Simulation summary

According to DFT-PBEsol, LiTl2InF6 (Fm-3m) has a computed widest DOS gap near the Fermi level E_F of 3.885 eV and a computed highest occupied to lowest unoccupied eigenvalue gap of 3.885 eV. According to DFT-r2SCAN, a Ti dopant on a Sc site (Ti_Sc) (site 1 of 3) in YSc2N3 (C2/m, No. 12) (1-in-8 replacement) has a computed widest DOS gap near the Fermi level E_F of 0.330 eV and a computed highest occupied to lowest unoccupied eigenvalue gap of 0.000 eV. At the DFT-PBEsol level, an Al dopant on a Zn site (Al_Zn) (site 3 of 3) in ordered Mg0.5Zn0.5O (C2, No. 5) (1-in-9 replacement) shows a computed widest DOS gap near the Fermi level E_F of 1.720 eV and a computed highest occupied to lowest unoccupied eigenvalue gap of 0.000 eV. In the lab, Mg0.5Zn0.5O (alloy) shows a band gap of 4.5 eV (film). At the DFT-HSE06 level, C substituting for N (site 8 of 8) in GeSi5N8 (Pm) (1 in 24) shows a computed widest DOS gap near the Fermi level E_F of 3.041 eV, a computed highest occupied to lowest unoccupied eigenvalue gap of 2.195 eV, a net μ_spin per cell of 1 μ_B and a maximum local spin moment of 0.402 μ_B. According to DFT-PBE, MgZn2O3 (P3m1, No. 156) has a computed widest DOS gap near the Fermi level E_F of 1.208 eV and a computed highest occupied to lowest unoccupied eigenvalue gap of 1.208 eV. Experimentally, MgZn2O3 (alloy, P63mc) has a band gap of 3.99 eV (film, optical transmission). At the DFT-HSE06 level, SnGe7Si4 (P3m1, No. 156) shows a computed widest DOS gap near the Fermi level E_F of 0.396 eV and a computed highest occupied to lowest unoccupied eigenvalue gap of 0.396 eV. According to DFT-PBE, Ba3HfTi2O9 (Cmm2) has a computed widest DOS gap near the Fermi level E_F of 2.251 eV and a computed highest occupied to lowest unoccupied eigenvalue gap of 2.251 eV. According to DFT-PBE, a neutral missing O atom (v_O) (site 1 of 2) in silicon(IV) oxide (P6322, No. 182) (cell size N_atoms = 36) has a computed widest DOS gap near the Fermi level E_F of 5.272 eV and a computed highest occupied to lowest unoccupied eigenvalue gap of 5.272 eV. In experiments on undoped SiO2 (quartz, P3121), the band gap is 9.0 eV (approximate).